compound, space group, system, functional, cell volume per atom [A^3/atom], lab value
open-framework Si (Si24), Cmcm, -0.8% uniaxial strain along [001], HSE06 hybrid DFT, 21, "unstrained Si (Fd-3m): volume = 20.02 Å³/atom (298 K, diffraction)"
CaZrO3 (calcium zirconate), I4/mcm, -, DFT (PBEsol), 13, CaZrO3 (Pm-3m): volume = 12.99 Å³/atom (diffraction)
Hf2O3 (hafnium sesquioxide), C2/m, +0.75% uniaxial strain along [010], DFT (PBEsol), 13, -
TiSn3S8, R-3m, -1% biaxial strain in the (11-20) plane, MACE-MPA-0 (machine-learned potential), 23, -
Sc2Te3, Fddd, +0.5% biaxial strain in the (100) plane, r2SCAN meta-GGA, 31, "unstrained Sc2Te3 (Fddd): volume = 29.41 Å³/atom (298 K, diffraction)"
WPt4, I4/m, -1.2% biaxial strain in the (110) plane, EAM (force field), 16, -
V2O, P-3m1, -, vdW-DF-cx, 10, -
Ba5Bi2OS, P4/mmm, -, HSE06 hybrid DFT, 37, -
GdF3, P63/mmc, -, DFT (PBEsol), 12, -
MgAgCd2Te4, Ama2, -, r2SCAN meta-GGA, 34, -
KRb2Pb2Cl8, P-1, -, DFT (PBEsol), 41, -
CdPb4Se5, I4/mmm, -1% biaxial strain in the (110) plane, DFT (PBEsol), 27, -
Ca2Au4GaGe3, P-4m2, at 2 GPa, DFT (PBEsol), 20, -
SrZnGeSe4, Ama2, -, DFT (PBEsol), 26, -
HfZr2Pt2NiAl3, Imm2, -, DFT (PBEsol), 17, -
Cr4Fe2AlGa, Pmmn, -2% biaxial strain in the (010) plane, PET-OMAD-S (machine-learned potential), 11, -
C52H46O4, P-1, at 3 GPa, PET-MAD-S 1.6+D3(BJ) (machine-learned potential), 8, "C52H46O4 (P-1) at ambient pressure: volume = 9.51 Å³/atom (100 K, diffraction)"
LaCuSb2O7Cl, P4/mmm, at 6 GPa, SevenNet-l3i5 (machine-learned potential), 15, -
MgCdBe2Se4, P3m1, -, r²SCANh, 22, -
FeCu12In3, P4/mmm, +4.5% uniaxial strain along [100], DFT (PBEsol), 13, -
HfW2Si2C5, R3m, -, DFT (PBEsol), 12, -
Hg2Cd6S7Se, P3m1, +1% biaxial strain in the (11-20) plane, Stillinger-Weber (force field), 26, -
C6H4S4, P-1, at 1.5 GPa, r²SCAN+D3(BJ), 13, "C6H4S4 (P-1) at ambient pressure: volume = 14.46 Å³/atom (100 K, diffraction)"
Sr2BiNbO6, C2/m, -, DFT (PBEsol), 15, -